Calculated properties

Ge3 Ni4 Si1 (Pm), shear strain of +2.4% between the [001] and [010] directions
functional: r2SCAN meta-GGA
density of states within about 0.2 eV of the Fermi energy: 0.272 states/eV per atom
strain energy per atom: 2.119 meV per atom
σ_shear: 2.151 GPa

yttrium tantalate (P-4m2)
functional: r2SCAN meta-GGA
hole conductivity effective mass (directional harmonic mean): 1.338 mₑ

Bi1 K1 Zn1 (P4/nmm)
functional: PBEsol+D3(BJ)
heat of formation: -0.26 eV/atom

As1 Cl1 Mg1 Zn1 (P3m1)
functional: DFT-LDA
heat of formation: -0.54 eV/atom

Ge1 Si3 (Cmcm), ε_[001] = +4.5%, uniaxial
functional: GFN1-xTB (tight binding)
volume per atom: 23.0 Å^3/atom

In2 N3 Y1 (P-3m1)
functional: revPBE
computed energy gap: 0.59 eV

Al4 Mo1 Ti1 (P2/c)
functional: DFT (PBEsol)
density of states within about 0.4 eV of the Fermi energy: 0.650 states/eV per atom

N2 Ta1 Ti1 (Imm2), Imm2 atomic arrangement with 75% mixed pairs
functional: DFT-LDA
density of states within about 0.4 eV of the Fermi energy: 0.578 states/eV per atom

wurtzite silicon carbide, biaxial ε∥ = -1.5%, (10-10) plane
functional: Vashishta (force field)
volume per atom: 10.0 Å^3/atom
expt.: unstrained SiC (P63mc): volume = 10.34 Å³/atom (diffraction)

C2 Na2 Pt1 (P-3m1)
functional: SevenNet-0 (machine-learned potential)
shear modulus (VRH average): 19.57 GPa
Young's modulus E in the Hill approximation: 49.56 GPa
elastic tensor component C11: 42.94 GPa
elastic tensor component C12: 16.09 GPa
elastic tensor component C13: -2.17 GPa
elastic tensor component C33: 289.2 GPa

Li4WO4 (I4/m)
functional: MACE-MPA-0 (machine-learned potential)
remark: doubtful: it relaxed to a cell whose proportions differ from the given one's by over 8%
volume per atom: 11.5 Å^3/atom

Pb3 S4 Sn1 (Cmmm)
functional: DFT (PBEsol)
volume per atom: 25.2 Å^3/atom

C1 N2 Nb2 Ta1 (P3m1)
functional: DFT (PBE)
remark: doubtful: it includes the strain energy of another functional's geometry
heat of formation: -1.02 eV/atom

AlPS4 (P-42c), +1% biaxial strain in the (001) plane
functional: PBE+D3(BJ)
a: 5.747 Å
lattice constant c: 8.549 Å
density ρ: 2.190 g cm⁻³
⟨dNN⟩: 2.107 Å
smallest first-neighbour distance of phosphorus: 2.074 Å
maximum first-shell P–neighbour separation r_max: 2.074 Å

Mo3 W1 (Cmmm)
functional: DFT (PBEsol)
maximum first-shell W–neighbour separation r_max: 2.725 Å

Co1 Ni3 W8 (Pm-3m)
functional: DFT (PBE)
volume per atom: 15.9 Å^3/atom